Calculated properties

| compound | symmetry | functional | calculated band gap [eV] | measured |
|---|---|---|---|---|
| Ti$_{3}$Fe$_{2}$Pd$_{2}$As$_{4}$ | Pm | HSE06 | 0.00 | - |
| SrCu$_{2}$Bi$_{2}$ | P2$_{1}$/m | r²SCAN+rVV10 | 0.00 | - |
| NiCr(PO$_{4}$)$_{2}$ | P2$_{1}$/m | HSE06 | 1.69 | - |
| C$_{24}$H$_{12}$B$_{2}$N$_{4}$O$_{4}$ | P-1 | HSE06 | 1.44 | - |
| CaSc(BO$_{3}$)$_{2}$ | R-3 | HSE06 | 0.00 | - |
| ScInO | R-3m | HSE06 | 0.00 | - |
| Ba$_{4}$Nb$_{3}$VO$_{12}$ | Im-3m | HSE06 | 0.00 | - |
| NaGaP | C2/m | HSE06 | 1.05 | - |
| Mn$_{6}$FeRu$_{5}$ | Immm | r2SCAN | 0.00 | - |
| K2LiAlCl6 | Fm-3m | HSE06 | 5.53 | - |
| TiCoCuZn | F-43m | r2SCAN | 0.00 | - |
| Nb$_{6}$ZnIn | Cmmm | r2SCAN | 0.00 | - |
| ZnPd3O6 | Cmmm | HSE06 | 1.09 | - |
| Rb$_{3}$LaAs$_{2}$O$_{6}$ | P-3m1 | HSE06 | 4.81 | - |
| Sr$_{2}$CrPaS$_{6}$ | P2$_{1}$/c | HSE06 | 2.47 | - |
| Bi$_{2}$MnSe$_{4}$ | C2/m | HSE06 | 1.34 | - |
| NiPt$_{2}$ | I4$_{1}$/amd | r2SCAN | 0.00 | - |
| Hf$_{2}$Ta$_{2}$Pd | I4/mmm | r2SCAN | 0.00 | - |
| La$_{6}$Ir$_{3}$Ga | P2$_{1}$/m | r2SCAN | 0.00 | - |
| C$_{7}$H$_{14}$MnO$_{12}$ | P-1 | HSE06 | 3.10 | - |
| YMnInTe$_{3}$ | P2$_{1}$/m | HSE06 | 1.17 | - |
| RbBrF$_{2}$ | P6$_{3}$/mmc | HSE06 | 4.60 | - |
| GdPd$_{5}$As | P4/mmm | HSE06 | 0.00 | - |
| BiI$_{3}$ | P-31m | HSE06 | 2.88 | BiI3 (R-3): band gap 1.69 eV (optical absorption) |
| LaAlO$_{3}$ | P-1 | r2SCAN | 4.92 | LaAlO3 (amorphous): band gap 5.6 eV |
| Pt$_{2}$NiSn | P4/mmm | HSE06 | 0.00 | - |
| Na$_{3}$Li$_{2}$UO$_{6}$ | C2/m | HSE06 | 0.37 | - |
| Mn$_{3}$O$_{2}$F$_{4}$ | C2 | HSE06 | 0.00 | - |
| TlInCr$_{2}$O$_{8}$ | P-3m1 | HSE06 | 4.03 | - |
| Li3Pb2US6 | C2/m | HSE06 | 2.06 | - |
| Ni2Fe3Sn(PO4)6 | R3 | HSE06 | 0.00 | - |
| LiPb$_{2}$PdO$_{6}$ | P2$_{1}$/c | HSE06 | 0.00 | - |